Calculated properties

| Crystal | Symmetry | System | experiment | Method | Remark | Result |
|---|---|---|---|---|---|---|
| Rh2CuAgO4 | No. 166 | - | - | r²SCAN+U | - | formation energy -0.84 eV per atom |
| LiTiNbO5 | Cmc21 | - | - | r2SCAN meta-GGA | - | net magnetic moment 0.00 μB per atom |
| TaAlBa2O6(110) surface | No. 225 | - | - | r2SCAN meta-GGA | may be polar | surface energy 3.40 J/m² |
| CsZnScS3 | Cmcm | - | - | DFT (PBEsol) | - | shear modulus 23 GPa; Young's modulus 57 GPa |
| AuSbTe | No. 15 | temperature: 300 | - | Boltzmann equation in PET-MAD, on a structure that the potential relaxed and DFT didn't | - | mean lattice thermal conductivity at 300 K by the Boltzmann equation in a learned potential 1.44 W/(m K); lattice thermal conductivity in its best direction at 300 K by the Boltzmann equation in a learned potential 2.15 W/(m K); lattice thermal conductivity in its worst direction at 300 K by the Boltzmann equation in a learned potential 0.62 W/(m K); ratio of the best direction's lattice thermal conductivity to the worst's at 300 K by the Boltzmann equation in a learned potential 3.45; mean lattice thermal conductivity with one isotope of each element at 300 K by the Boltzmann equation in a learned potential 1.44 W/(m K); mean width of the phonons, as a share of their frequency, at 300 K by the Boltzmann equation in a learned potential 1.63 % |
| alpha-As4S4 | - | temperature: 600, bands: hse06, doping: 21 | - | Boltzmann transport at a constant relaxation time (r²SCAN's bands fitted to HSE06's, with spin-orbit coupling) | - | Seebeck coefficient with 10²¹ electrons per cm³ at 600 K from the bands alone -74 μV/K; conductivity mass with 10²¹ electrons per cm³ at 600 K 2.25 mₑ; complexity factor with 10²¹ electrons per cm³ at 600 K 0.4; peak power factor with electrons at 600 K for 10 fs 12.0 μW/(cm K²); peak power factor with electrons at 600 K for 10 fs along the best axis 20.4 μW/(cm K²); ratio of the best axis's peak power factor with electrons at 600 K to the worst axis's at that doping 3.1 |
| Pd2MnSc(111) surface | No. 123 | - | - | r2SCAN meta-GGA | - | work function 4.06 eV |
| AgYO2 | No. 14 | - | - | HSE06 hybrid DFT | - | calculated band gap 1.85 eV |
| LuGaB2O6 | No. 148 | - | - | r²SCANh, of the electrons alone, at long wavelengths | - | birefringence 0.078; refractive index 1.805 |
| SnCo2Hf2Te | No. 115 | - | - | r²SCAN+rVV10 | - | volume 18.1 Å³ per atom |
| Sn2Se3 | Pnma | temperature: 600, bands: hse06, carriers: electrons, doping: 19 | - | r²SCAN's bands fitted to HSE06's (with spin-orbit coupling) | - | band gap of the bands used, in HSE06 with spin-orbit coupling 0.64 eV |
| BaGa4 | I4/mmm | - | volume = 22.48 Å³/atom (diffraction) | optB86b-vdW | - | volume 22.5 Å³ per atom |